Calculated properties

Zr₃Mn₈Si [P3m1], uniaxial strain ∥ [0001]: -1.2% by GGA-PBEsol → volume 13 Å³/atom
GeSi₇ [R3] by PET-OMat-S (machine-learned potential) → volume 19 Å³/atom
SnZnO₂ [R3̄m] by GGA-PBE → volume 13 Å³/atom
lithium niobate-type TiFeO₃, biaxially strained by -1% in the (0001) plane by MACE-MPA-0 (machine-learned potential) → volume 11 Å³/atom [lab value: unstrained TiFeO3 (R-3): volume = 10.53 Å³/atom (diffraction)]